Compound & Symmetry & Case & Theory & Remark & Volume [Å³ per atom] & expt. \\
\hline
ordered Sn$_{0.1}$Si$_{0.9}$ & I-4m2, no. 119 & +0.5% uniaxial deformation along [001] & PET-MAD-S 1.6 (machine-learned potential) & - & 21.5 & - \\
CdZnSeS & I212121 & - & MACE-MPA-0 (machine-learned potential) & - & 24.9 & - \\
Li$_2$Ni$_3$SbO$_8$ & R-3m, no. 166 & +1.5% isotropic strain within the (0001) plane & DFT-PBEsol & - & 10.3 & - \\
ordered Ta$_{0.4}$Nb$_{0.6}$N & P-6m2, no. 187 & -2.25% isotropic strain within the (0001) plane & DFT-r2SCAN & - & 10.4 & - \\
CrB-type CaSi & - & - & DFT-r2SCAN & - & 23.8 & volume 24.22 Å³/atom (diffraction) \\
ZrTa3Si2 & Pmc21 & -1.5% biaxial strain in the (001) plane & DFT-PBE & - & 16.6 & - \\
RuFe2Pd & P4/mmm & - & DFT-PBEsol & doubtful & 13.0 & - \\
SbSe$_2$ & C2/c, no. 15 & - & PET-OMat-S+D3(BJ) (machine-learned potential) & - & 27.2 & - \\